Computed values

hexagonal Ni [P63/mmc], FM state by r2SCAN => total DOS at the Fermi energy 1.302 states/eV per atom, avg. Fermi velocity v_F 2.619 10⁵ m/s, spin polarization around the Fermi energy -77.00 %, max. atomic spin moment m_s 0.735 μ_B; vs experiment: Ni (Fm-3m): ordered moment 0.62 μB (for Ni, neutron scattering)
hexagonal ordered W0.75Mo0.25S2 [P-6m2], under biaxial strain of -2.25% in the (0001) plane, other dimensions fixed by PBE+D3(BJ) => energy relative to the unstrained structure 17.33 meV atom⁻¹, mean in-plane stress (negative in compression) -7.431 GPa
B1 RbCl by PBE => G_VRH 7.72 GPa, Young's modulus E in the Hill approximation 19.64 GPa, elastic modulus C11 32.31 GPa, elastic modulus C12 5.41 GPa, elastic modulus C44 5.23 GPa; vs experiment: shear modulus 7.4 GPa (polycrystal, 298 K), Young's modulus 19.73 GPa (NaCl structure, polycrystal, 298 K, Voigt-Reuss-Hill average of single-crystal constants, from single-crystal elastic constants), C11 36.5 GPa (rock-salt), C12 6.3 GPa (295 K), C44 4.68 GPa (cubic, single crystal, 300 K)
monoclinic yttrium indium aluminum nitride (YInAl2N4) [Cm], cell parameters taken from YInGa2N4 by vdW-DF2 => calculated electronic band gap 1.45 eV
cubic PbTiO3 [Pm-3m] by HSEsol => calculated E_g (direct) 2.718 eV
monoclinic Si6Ge3CSn2 [Cm], ε_biax = -2.25% in the (001) plane by r2SCAN => longest Ge–X distance (X = first-shell neighbor) 2.402 Å, strain along the (001) plane normal 1.565 %
wurtzite ZnSe [P63mc] by WC => conduction-band effective mass 0.09 m_e; vs experiment: ZnSe (phase not stated): electron mass 0.17 m_e (300 K, zincblende and wurtzite not distinguished)
InGaN2 [P3m1] by PBEsol+D3 => calculated E_g (direct) 0.320 eV; vs experiment: In0.5Ga0.5N (alloy, wurtzite, P63mc): band gap 1.75 eV (film, 295 K, optical absorption)
cubic cobalt phosphide (Co2P) [Fm-3m], cell parameters taken from Ir2P by PBEsol => K_0 56 GPa
ZrTi3Si4 [Pm] by LAK => calculated electronic band gap 0.00 eV
cubic Ag2O [Pn-3m] by PBEsol => average volume per atom 17.5 Å3/atom; vs experiment: volume 17.98 Å³/atom (diffraction)
tetragonal iron sulfide (FeS) [P4/nmm] by LDA => N(E) within ~0.4 eV of E_F 0.689 states/eV per atom
rocksalt TiC [Fm-3m], pressure: 6 GPa by revTPSS => N(E) within ~0.2 eV of E_F 0.145 states/eV per atom
tetragonal ordered PbSe0.5Te0.5 [P4mm], +1% strain along the [001] axis, no transverse cell relaxation by MACE-MPA-0 (machine-learned potential) => minimum optical phonon frequency ω_min at the Γ point (imaginary modes negative) -41.22 cm^-1
ideal β-cristobalite SiO2, pressure: 1.5 GPa by PBE => a 7.439 Å, mass per unit volume 1.939 g/cm3, average nearest-neighbor distance 1.611 Å, closest interatomic contact involving silicon 1.611 Å; vs experiment: SiO2 (cristobalite (C9 type), Fd-3m) at ambient pressure: a = 7.12 Å; SiO2 (β-cristobalite, Fd-3m) at ambient pressure: density 2.2 g/cm³ (high-temperature form)
orthorhombic Co-Al compound CoAl2 [Cmmm] by SevenNet-l3i5 (machine-learned potential) => average volume per atom 12.8 Å3/atom